compound  space group  case  functional  result  expt.
K2MoCl3Br3  R3m  ε_[0001] = -2.25%, uniaxial  DFT (PBE)  atomic volume 30.3 Å³/atom  -
Cs2TlGaF6  Fm-3m  -  PBE+D3(BJ)  atomic volume 19.8 Å³/atom  -
CdB2TiO6  R-3  -  DFT (PBEsol)  CBM effective mass 2.09 m₀  -
dimolybdenum nitride  I4_1/amd  -  DFT-LDA  heat of formation -0.58 eV per atom  formation enthalpy = -69.61 kJ/mol (powder, 298 K, combustion calorimetry)